Calculated properties

At the r²SCAN level, Fe4DySi2 [Pnnm] shows a shear elastic modulus of 76 GPa and an E of 192 GPa.
According to r²SCAN, InAl3N4 [Cm] has a lattice thermal conductivity along the a axis at 300 K from the Boltzmann transport equation with r2SCAN of 70.31 W/(m·K), a lattice thermal conductivity along the b axis at 300 K (BTE, r2SCAN) of 109.28 W/(m·K), a r2SCAN BTE lattice thermal conductivity along c at 300 K of 77.31 W/(m·K), a phonon mean free path at which the normalized cumulative κ_L reaches 0.5 (BTE with r2SCAN, T = 300 K) of 326.3 nm, a κ_L (avg., isotopically pure, 300 K, r2SCAN-BTE) of 85.77 W/(m·K) and a four-phonon scattering fraction for heat-carrying modes at 300 K from the Boltzmann transport equation with r2SCAN of 3.0 %.
According to r²SCAN, InSc2O [P63/mmc] (temperature: 300, grain: 20) (remark: without scattering by electrons; metallic, and in good metals electrons carry most of the heat; the lattice part leaves out scattering by electrons, so may be too high) has a largest principal value of the r2SCAN BTE lattice thermal conductivity tensor at 300 K of 11.31 W/(m·K), a κ_L (avg., isotopically pure, 300 K, r2SCAN-BTE) of 9.98 W/(m·K), a lattice thermal conductivity along the a axis at 300 K from the Boltzmann transport equation with r2SCAN of 11.31 W/(m·K), a lattice thermal conductivity along the b axis at 300 K (BTE, r2SCAN) of 11.31 W/(m·K) and a r2SCAN BTE lattice thermal conductivity along c at 300 K of 7.25 W/(m·K).
According to r²SCAN, RuB2 [Pmmn] has a shear elastic modulus of 181 GPa and an E of 451 GPa. In experiments on RuB2 (Pmmn), the Young's modulus is 366 GPa (polycrystal, nanoindentation).